Computed values

We ran r²SCAN+D4 on orthorhombic calcium dichloride in Pnnm and found that its static dielectric constant κ is 6. When it is measured, the static permittivity is 10.5 (deformed rutile).
When 2H-barium manganese trioxide in P6_3/mmc ((0001)-layered antiferromagnetic order) is calculated with PBE, the maximum spin magnetic moment on a single atom is 2.490 μB and the ΔE vs. FM start is -226.0 meV per Mn atom. In experiments on BaMnO3 (P63/mmc), the ordered moment is 1.31 μB (for Mn, 1.7 K, neutron powder diffraction).
We ran PET-OMat-S (machine-learned potential) on rhombohedral Li4AuInPb2 in R-3m and found that its bulk modulus B_0 is 39 GPa.
We ran GW (G₀W₀@PBEsol) on tetragonal LaYGa2O6 in P4/mmm and found that its theoretical minimum direct band gap is 4.547 eV.
We ran PBE on monoclinic YSc2N3 in C2/m (+1.5% isotropic strain within the (001) plane) and found that its lowest zone-center optical phonon frequency (negative if imaginary) is 123.2 cm⁻¹.
When trigonal In6PAs5 in P3m1 is calculated with r²SCAN+D3(BJ)-ATM, the theoretical energy band gap is 0.3 eV.
When defect chalcopyrite CdGa2Se4 in I-4 (-3% biaxial strain in the (001) plane) is calculated with PBEsol, the theoretical energy band gap is 1.3 eV. Experimentally, unstrained CdGa2Se4 (defect chalcopyrite, I-4) has a band gap of 2.43 eV (298 K).
We ran LDA on h-tungstic oxide in P6/mmm and found that its formation enthalpy is -2.5 eV atom⁻¹. Measurements on WO3 (P21/c) find a formation enthalpy of -201.45 kcal/mol (298 K, yellow form).
When trigonal Hf5VC4 in P-3m1 is calculated with PBEsol, the formation enthalpy is -0.7 eV atom⁻¹.
We ran GFN1-xTB (tight binding) on trigonal Al2PAs in P3m1 (-2% isotropic strain within the (0001) plane) and found that its E_strained − E_unstrained is 8.269 meV/atom and its mean in-plane normal stress in the tension-positive convention is -3.177 GPa.
When rhombohedral Zn2SnGeO6 in R3 (+2.25% isotropic strain within the (0001) plane) is calculated with HSE06@PBE, the theoretical energy band gap is 3.3 eV.
When trigonal Ge2Y2Te5 in P-3m1 is calculated with LDA, the hole conductivity effective mass (directional harmonic mean) is 0.583 mₑ.
We ran revPBE on monoclinic Ca4CSeI2 in C2/m (using the Ca4CTeI2 cell parameters) and found that its theoretical energy band gap is 1.1 eV.
When cotunnite HfO2 in Pnma (at 3 GPa) is calculated with PBE (remark: without LO-TO splitting), the highest phonon wavenumber at q = 0 (without LO–TO splitting) is 690 cm⁻¹. In the lab, HfO2 (P21/c) at ambient pressure shows a highest zone-centre phonon of 773 cm⁻¹ (Raman scattering).
We ran PBEsol on L12 Ni3Au and found that its bulk modulus B_0 is 209 GPa.
We ran optB88-vdW on rhombohedral RuCo3 in R-3m (-1% isotropic strain within the (0001) plane) and found that its magnetic moment per atom is 1.0 μB per atom.
We ran LDA (VWN) on B2 MnAu in Pm-3m and found that its mean density of states in a window of roughly ±0.4 eV centred on E_F is 0.639 states/eV per atom and its maximum spin magnetic moment on a single atom is 3.776 μB. Experiment gives MnAu (phase not stated) an ordered moment of 4.6 μB (for Mn, neutron diffraction).
We ran r2SCAN on tetragonal magnesium chromite in I4_1/amd (+1% isotropic strain within the (001) plane) and found that its ε_⊥ (normal to the (001) plane) is -1.331 %.
When orthorhombic WMoTe4 in Pmmn (-0.75% uniaxial deformation along [001]) is calculated with rVV10, the cell volume per atom is 26 Å3/atom.
We ran PBEsol on tetragonal PbTiO3 in P4mm (+1% biaxial strain in the (001) plane) and found that its cell volume per atom is 13 Å3/atom. Experiment gives unstrained PbTiO3 (P4mm) a volume of 12.63 Å³/atom (diffraction).
We ran WC on a sheet of Bi2S3 and found that its theoretical minimum direct band gap is 1.368 eV.
We ran PBEsol on rhombohedral MgZnO2 in R3m (+1.2% isotropic strain within the (0001) plane) (remark: without LO-TO splitting) and found that its highest phonon wavenumber at q = 0 (without LO–TO splitting) is 530 cm⁻¹.
When trigonal Mg2STe in P3m1 (-1% isotropic strain within the (11-20) plane) is calculated with PBEsol, the lowest zone-center optical phonon frequency (negative if imaginary) is 58.76 cm⁻¹.
We ran LDA on tetragonal SnSiGe2 in P-4m2 (+1% isotropic strain within the (001) plane) and found that its E_strained − E_unstrained is 1.651 meV/atom and its mean in-plane normal stress in the tension-positive convention is 1.075 GPa.